Simulation summary

Crystal & Symmetry & System & Theory & Remark & Result & measured \\
\hline
1T-phase WSe2 & - & - & r²SCAN+rVV10 & - & DOS near EF (about ±0.4 eV) 0.449 states/eV per atom & - \\
delafossite CuInO2 & - & - & HSE & - & computed max. energy gap near EF 1.681 eV; computed HOMO-LUMO energy gap ΔEHL 1.681 eV & - \\
tavorite FeSO4F & No. 15 & - & LDA+U & not the ground state & maximum atom-resolved spin moment 4.198 μ_B & ordered moment = 4.32 μB (for Fe, 2 K, neutron powder diffraction) \\
SrMg2F6 & P-31m & - & PET-MAD-S 1.6 (machine-learned potential) & - & volume per atom 13.6 Å³/atom & - \\
magnesium platinum gallium germanide (Mg4Pt2GaGe) & No. 187 & (11-20) facet, 6.5 Å film & r²SCAN & - & electron work function 4.12 eV & - \\
Mg2Cd3Se2Te3 & No. 44 & neutral V_Te defect (next to 4 Mg), 30-atom cell, from the pure elements & MACE-MPA-0 (machine-learned potential) & - & E_f 3.77 eV & - \\
molybdenum manganese boride (MoMn2B4) & No. 71 & (100) facet, 7.5 Å film & GGA-PBEsol & - & DOS near EF (about ±0.2 eV) 0.468 states/eV per atom; spin polarisation in the vicinity of the Fermi level -7.17 %; maximum atom-resolved spin moment 2.480 μ_B & - \\
W5S7Se3 & No. 8 & 2D sheet, 2 layers & HSE06+D3(BJ) & - & average electron effective mass 0.28 m_0 & - \\
RbKSb2S4 & No. 5 & neutral S_i defect, 32-atom cell & B3LYP & - & computed max. energy gap near EF 2.347 eV; computed HOMO-LUMO energy gap ΔEHL 2.347 eV & - \\
intermetallic MgScGa (001) surface & No. 62 & 4.1 Å film & BEEF-vdW & - & DOS near EF (about ±0.2 eV) 1.271 states/eV per atom & - \\
Ti2NbP & Cmcm & - & r²SCAN & - & DOS near EF (about ±0.4 eV) 0.665 states/eV per atom; polycrystalline shear modulus in the Voigt-Reuss-Hill approximation 91.43 GPa; polycrystalline Young's modulus (Hill) 233.1 GPa; ν_VRH 0.275; longitudinal sound velocity vl (polycrystalline) 7.089 km/s; polycrystalline shear wave velocity 3.950 km/s & - \\
Ti3Cu4Al2 & P-3m1 & - & SevenNet-l3i5 (machine-learned potential) & - & volume per atom 14.0 Å³/atom & - \\